{"formula": "Th₅Sb₃", "sg": "P6₃/mcm, No. 193", "case": "at 8 GPa", "xc": "r2SCAN+D3(BJ)-ATM", "calculated band gap [eV]": 0.00}
{"formula": "BaSnP₂O₈", "sg": "C2/m, No. 12", "xc": "PBEsol", "density [g/cm^3]": 4.341, "average nearest-neighbor distance [Å]": 1.684, "lattice constant a [Å]": 8.221, "lattice parameter b [Å]": 5.265, "c lattice constant [Å]": 7.909, "∠(a, c) of the conventional cell [°]": 94.57, "lab value": "density = 4.369 g/cm³ (single crystal, 298 K, X-ray density, single-crystal X-ray diffraction), a = 8.214, b = 5.246, c = 7.894 Å (single crystal, single-crystal X-ray diffraction, on the paper's own axes)"}
{"formula": "TiSiO₄", "sg": "Cmmm, No. 65", "xc": "SCAN", "calculated direct band gap [eV]": 1.501}
{"formula": "Ba2OsInO6", "sg": "Fm-3m", "xc": "MACE-MPA-0 (machine-learned potential)", "remark": "not the ground state", "B_0 [GPa]": 132}
{"formula": "Li₂IBr", "sg": "P4/mmm, No. 123", "xc": "PET-OMat-S (machine-learned potential)", "lowest zone-centre optic mode frequency (negative when imaginary) [cm-1]": -90.99}
{"formula": "Mg3ZnO4", "sg": "P4/mmm", "xc": "LDA", "remark": "doubtful", "B_0 [GPa]": 177}
{"formula": "CuO", "sg": "P42/mmc", "xc": "PET-OMat-S (machine-learned potential)", "B_0 [GPa]": 150}
{"formula": "Ca₂CdCo₃O₆", "sg": "Fmmm, No. 69", "xc": "PBE+U", "total magnetic moment per atom [μB per atom]": 0.00}
{"formula": "Li₂TaNbO₆", "sg": "R3, No. 146", "case": "+1.5% biaxial strain in the (10-10) plane", "xc": "RPBE", "remark": "doubtful", "electron effective mass [m_0]": 2.83}
{"formula": "CoCu", "sg": "R3̄m, No. 166", "case": "-0.75% uniaxial strain along [11-20]", "xc": "MEAM (force field)", "E_strain [meV/atom]": 0.421, "axial stress under uniaxial loading (tensile positive) [GPa]": -1.565}
{"formula": "24R-SiC", "case": "at 16 GPa", "xc": "r²SCAN", "calculated direct band gap [eV]": 3.244, "lab value": "SiC (3C, F-43m) at ambient pressure: smallest direct gap = 5.8 eV (X5v-X1c critical point transition, assigned with band calculation, reflectivity)"}
{"formula": "B2 ScAl", "sg": "Pm-3m", "xc": "PBE", "polycrystalline Poisson's ratio ν (Hill average)": 0.275}